HfSnS4 (C2/m), sheet, 2 layers by HSE06 → calculated E$_{g}$^dir 1.777 eV
AgAl (R-3m) by MACE-MPA-0 (machine-learned potential) → ΔE$_{f}$ 0.0 eV/atom
Ta$_{2}$W$_{2}$CN$_{3}$ (P3m1), (11-20)-oriented surface, 5.8 Å film by PBEsol → surface energy 3.1 J m-2
NiAs-type SnCu, neutral Sn-on-Cu antisite (Sn$_\text{Cu}$), 32-atom cell, Cu-rich by PBEsol → formation energy E$_{f}$ 1.3 eV
InAl$_{2}$BP$_{4}$ (P3m1), neutral Al vacancy (V$_\text{Al}$) (site 1 of 2), 32-atom cell, from the pure elements by revPBE (remark: doubtful: it includes the strain energy of another functional's geometry) → formation energy E$_{f}$ 3.5 eV
LaAlH$_{6}$ (R-3m), neutral La vacancy (V$_\text{La}$), 64-atom cell, from the pure elements by WC (remark: doubtful: it includes the strain energy of another functional's geometry) → formation energy E$_{f}$ 10.0 eV
In$_{4}$Ga$_{2}$AsP$_{2}$Sb$_{3}$ (P1) by PBEsol → mixing energy relative to In$_{4}$Ga$_{2}$P$_{3}$Sb$_{3}$ and In$_{4}$Ga$_{2}$As$_{3}$Sb$_{3}$ in the C2 structure -0.577 meV/atom
SnGeSSe$_{3}$ (Cm), ultrathin sheet, 1 layer by PBE+D3(BJ) (remark: doubtful) → ionization potential (IP) 5.9 eV
Na2NiO2 (Immm) by r²SCAN → calculated width of the largest electronic gap close to E$_{F}$ 1.254 eV, calculated ε(lowest unoccupied) − ε(highest occupied) 1.254 eV
PbCdTe$_{2}$ (R3m), Zn at the Cd position (Zn$_\text{Cd}$), 1 in 7 by optB86b-vdW (remark: doubtful: the k-points may have missed a band edge, or a crossing of bands) → calculated width of the largest electronic gap close to E$_{F}$ 0.790 eV, calculated ε(lowest unoccupied) − ε(highest occupied) 0.790 eV
TiCo (Pm-3m) by PBE (remark: doubtful) → net magnetization 0.4 μB per atom
α-Ti (P63/mmc), (0001) surface, 4.6 Å film by LDA → work function 4.4 eV [lab value: work function 4.45 eV ((0001) face)]